Calculated properties

Formula, Space group, Case, Method, Result, measured
La2AlSi, P21/m, "(100) surface, 11.7 Å film", r2SCAN, surface formation energy 1.13 J/m2, -
AlIn2Sc5, I4/mmm, -, vdW-DF2, density of states within about 0.4 eV of the Fermi energy 1.229 states/eV per atom, -
(001)-oriented AuSr2 surface, Pnnm, d_slab = 11.2 Å, MS-PBEl, density of states within about 0.2 eV of the Fermi energy 0.611 states/eV per atom, -
(11-20)-oriented MoWGe2 surface, P-6m2, d_slab = 9.5 Å, r²SCAN+SOC, electron work function 4.48 eV, -
Ni2Pd2Pt4Fe11Mn, I4mm, -, r2SCAN, E_f -0.16 eV per atom, -
Al3PAs2, Pm, "neutral As vacancy (site 3 of 4), 48-atom cell, from the pure elements", r2SCAN, energy of formation 4.54 eV, -
CsFrH2O2, Cm, -, r2SCAN, θD^el 168.8 K, -
Pt4In, I4/m, "(100) surface, 9.4 Å film", r2SCAN, electron work function 5.01 eV, -
RbK2NbO4, I-42m, "(100) surface, 14.8 Å film", mBEEF, theoretical Eg 3.34 eV, -
triclinic niobium trisulfide, -, "chromium-for-niobium substitution (CrNb) (site 1 of 2), 1 out of 8", HSE06, theoretical width of the largest electronic gap close to EF 1.090 eV; theoretical E_gap (HOMO-LUMO) 1.090 eV; net spin magnetisation per cell 3 μB; max. atomic spin moment ms 2.893 μB, undoped NbS3 (P-1): band gap = 1.0 eV (photoconduction edge)
Hg3As2Cl2, P-1, -, r²SCAN+D3(BJ), lattice constant a 4.385 Å; unit-cell parameter b 5.967 Å; length of lattice vector c 8.346 Å, -
gadolinium ditelluride (GdTe2), P4/nmm, -, HSE06, total magnetic moment per atom 2.34 μ_B/atom, -
(110)-oriented La5CS4 surface, I4/m, d_slab = 19.3 Å, r2SCAN, surface formation energy 0.84 J/m2, -
(100)-oriented Cu2SrAsSb surface, P4/nmm, d_slab = 4.4 Å, PBEsol, surface formation energy 0.71 J/m2, -
Zn3S2Se, P-4m2, "P substituting for S (site 2 of 2), 1 in 16", r2SCAN, lattice constant a 3.865 Å; length of lattice vector c 16.54 Å; ⟨d⟩ from the doped site to its 4 NNs 2.312 Å; change in average atomic volume 0.074 %, -
AsOF, P2_1/c, "phosphorus-for-oxygen substitution (PO), 12.5% P-doped", rVV10, net spin magnetisation per cell 1 μB; max. atomic spin moment ms 0.478 μB, -